Computed values

Crystal & Space group & measured & Functional & Average volume per atom [Å3/atom] \\
\hline
sodium niobium oxide (NaNbO$_{3}$) & Pnma, No. 62 & NaNbO3 (Pbcm): volume 11.92 Å³/atom (diffraction) & GGA-PBE & 12.1 \\
AlNiSc & Pnma, No. 62 & - & GGA-PBE & 16.1 \\